Compound & Symmetry & Method & Volume [Å^3/atom] & observed \\
\hline
Hf3Ga2N & P4132 & r²SCAN & 16 & - \\
AgCuCdSiSe4 & I-4 & r²SCAN & 24 & - \\
CaTiF$_{5}$ & C2/c & r²SCAN+U & 15 & volume 14.94 Å³/atom (293 K, diffraction) \\
Ti$_{6}$IrGa & Pm$\bar{3}$ & r²SCAN & 16 & - \\
PtSiSb & Pbca & HSE06+D3 & 18 & volume 18.99 Å³/atom (diffraction) \\
Ca$_{3}$Ir$_{4}$Ge$_{4}$ & I$\bar{4}$3m & r²SCAN & 20 & - \\
BaCa$_{2}$O$_{3}$ & P$\bar{3}$m1 & r²SCAN & 16 & - \\
Co$_{2}$VGe & Fm$\bar{3}$m & r²SCAN & 12 & - \\
TlCuThSe$_{3}$ & Cmcm & r²SCAN & 28 & volume 26.79 Å³/atom (100 K, diffraction) \\
ThCd$_{3}$ & P6$_{3}$/mmc & r²SCAN & 25 & - \\
ordered Ga$_{1.5}$Al$_{0.5}$O$_{3}$ & P$\bar{1}$ & r²SCAN & 10 & - \\
In$_{2}$Te$_{2}$Se & Cc & r²SCAN & 35 & - \\
Li$_{4}$Cu$_{2}$Ag$_{3}$ & P$\bar{1}$ & r²SCAN & 15 & - \\
CaMgZnAs$_{2}$ & P3m1 & r²SCAN & 22 & - \\
parkerite (Ni$_{3}$Bi$_{2}$S$_{2}$) & - & r²SCAN+rVV10 & 18 & volume 18.28 Å³/atom (diffraction) \\
CsBi3Se5 & Pnma & r²SCAN+rVV10 & 32 & volume 32.86 Å³/atom (293 K, diffraction) \\
NaBiO$_{2}$ & C2/c & HSE & 16 & volume 15.60 Å³/atom (diffraction) \\
Ba$_{3}$Ga$_{3}$N$_{5}$ & C2/c & r²SCAN+rVV10 & 17 & volume 17.38 Å³/atom (293 K, diffraction) \\
BaNd2CuO5 & P4/mbm & r²SCAN & 15 & volume 14.49 Å³/atom (diffraction) \\
Mg$_{4}$VO$_{5}$ & I4/m & r²SCAN+U & 9 & - \\
LiMgIn & P6$_{3}$/mmc & r²SCAN & 20 & - \\
BiIn$_{3}$S$_{6}$ & P2$_{1}$/m & HSE & 28 & - \\
cubic perovskite strontium metasilicate & - & r²SCAN & 10 & SrSiO3 (C2/c): volume 14.92 Å³/atom (293 K, diffraction) \\
Pr4Pt3Te & P63/mmc & r²SCAN+rVV10 & 28 & - \\
ordered Bi$_{2}$Te$_{1.5}$S$_{1.5}$ & R3m & r²SCAN+rVV10 & 30 & - \\
SmSF & P4/nmm & r²SCAN+rVV10 & 17 & volume 17.29 Å³/atom (diffraction) \\
LuScO$_{2}$ & R$\bar{3}$m & r²SCAN & 16 & - \\
TlBS$_{2}$ & R$\bar{3}$m & r²SCAN & 21 & volume 20.49 Å³/atom (diffraction) \\
Ag$_{2}$InGaO$_{4}$ & C2/m & r²SCAN & 13 & - \\
PrCoGe & P4/nmm & r²SCAN & 21 & volume 19.67 Å³/atom (diffraction) \\
Tc$_{8}$Co & I4/mmm & r²SCAN & 14 & - \\
O3-type sodium chromite & - & r²SCAN+U & 10 & - \\